First-principles data

- SbSiTe₃ (R3̄): r²SCAN+rVV10 calculated band gap 0.72 eV; vs experiment: band gap 0.6 eV (powder, optical absorption edge)
- InPO4 (Pnma): TASK calculated band gap 4.98 eV; vs experiment: InPO4 (orthorhombic, Cmcm): band gap 4.5 eV
- Sc2W3C5 (R-3m): r2SCAN calculated band gap 0.00 eV
- ordered Hf₀.₅Zr₀.₅O₂ (P1̄): HSE06 calculated band gap 5.40 eV